Simulation summary

rock-salt LaTe (Fm-3m) / PBEsol / atomic volume: 33 Å³ per atom; vs observed: volume = 32.91 Å³/atom (diffraction)
Mo2IrCu (Pmm2) / r2SCAN+D3(BJ)-ATM / atomic volume: 14 Å³ per atom
CsCl-type AlIr / PBE / atomic volume: 14 Å³ per atom
zincblende boron monophosphide / PET-OMat-S (machine-learned potential) / atomic volume: 12 Å³ per atom; vs observed: volume = 11.68 Å³/atom (diffraction)
RbO3Cl (R3m) / r2SCAN / atomic volume: 17 Å³ per atom; vs observed: volume = 17.51 Å³/atom (diffraction)
D019 SnNi3 / PBEsol / atomic volume: 12 Å³ per atom; vs observed: volume = 12.89 Å³/atom (diffraction)
inverse perovskite barium lithium fluoride, uniaxial strain ∥ [001]: +1% / LDA / atomic volume: 12 Å³ per atom
TiMoN2 (R3m) / r2SCAN / atomic volume: 12 Å³ per atom
ordered Ge0.5Si0.5C (R3m), +0.8% (0001) biaxial strain / PBEsol / atomic volume: 12 Å³ per atom
InBAs2 (P-4m2) / PET-OMAD-S (machine-learned potential) / atomic volume: 20 Å³ per atom
Ta2W (P-3m1) / EAM (force field) / atomic volume: 17 Å³ per atom
L10 CuAu / LDA / atomic volume: 14 Å³ per atom; vs observed: volume = 14.39 Å³/atom (diffraction)
L12 TiZn3 (Pm-3m) / LAK / atomic volume: 15 Å³ per atom; vs observed: volume = 15.20 Å³/atom (diffraction)
calcite-type cadmium(II) carbonate, uniaxial strain ∥ [0001]: +1.5% / PBEsol / atomic volume: 12 Å³ per atom; vs observed: unstrained CdCO3 (R-3c): volume = 11.39 Å³/atom (diffraction)
niobium metal (Im-3m), at 20 GPa / PET-OMat-S (machine-learned potential) / atomic volume: 17 Å³ per atom; vs observed: Nb (Im-3m) at ambient pressure: volume = 18.07 Å³/atom (diffraction)
Ba2SO (P4/mmm) / LDA / atomic volume: 26 Å³ per atom
hexagonal palladium monotelluride / r2SCAN / atomic volume: 22 Å³ per atom; vs observed: volume = 21.17 Å³/atom (diffraction)
rocksalt strontium sulphide, uniaxial strain ∥ [111]: +2.4% / PBEsol / atomic volume: 27 Å³ per atom; vs observed: unstrained SrS (Fm-3m): volume = 27.26 Å³/atom (diffraction)
C14 Laves phase Mg2Ba / PBEsol / atomic volume: 32 Å³ per atom; vs observed: volume = 34.04 Å³/atom (293 K, diffraction)
AlB2N2P (P3m1) / PBE / atomic volume: 10 Å³ per atom
fcc calcium metal / PBEsol / atomic volume: 41 Å³ per atom; vs observed: volume = 43.93 Å³/atom (298 K, diffraction)
hexagonal cadmium(II) selenide / AM05 / atomic volume: 29 Å³ per atom; vs observed: volume = 28.05 Å³/atom (diffraction)
beta-Sn (I41/amd), at 8 GPa / PET-MAD-S 1.6 (machine-learned potential) / atomic volume: 24 Å³ per atom; vs observed: Sn (I41/amd) at ambient pressure: volume = 27.06 Å³/atom (298 K, diffraction)
TiWN (R3m) / r2SCAN / atomic volume: 12 Å³ per atom
L11 CuNi (R-3m) / WC / atomic volume: 11 Å³ per atom
TaNb2N3 (P-62m) / WC / atomic volume: 11 Å³ per atom
ordered SnSb0.25As0.75 (Pm-3m) / PBEsol / atomic volume: 25 Å³ per atom
rocksalt calcium monotelluride (Fm-3m), -1% (111) biaxial strain / PET-OMAD-S (machine-learned potential) / atomic volume: 31 Å³ per atom; vs observed: unstrained CaTe (Fm-3m): volume = 31.93 Å³/atom (diffraction)
sphalerite (zinc(II) sulfide) / PBE / atomic volume: 20 Å³ per atom; vs observed: volume = 20.51 Å³/atom (diffraction)
AgK2P (Cmcm) / PET-OMAD-S (machine-learned potential) / atomic volume: 27 Å³ per atom; vs observed: volume = 28.14 Å³/atom (diffraction)
B2 AgMg / LDA / atomic volume: 17 Å³ per atom; vs observed: volume = 16.85 Å³/atom (diffraction)
trilithium antimonide (Fm-3m), -1.6% (001) biaxial strain / MS2 / atomic volume: 17 Å³ per atom; vs observed: unstrained Li3Sb (Fm-3m): volume = 17.64 Å³/atom (diffraction)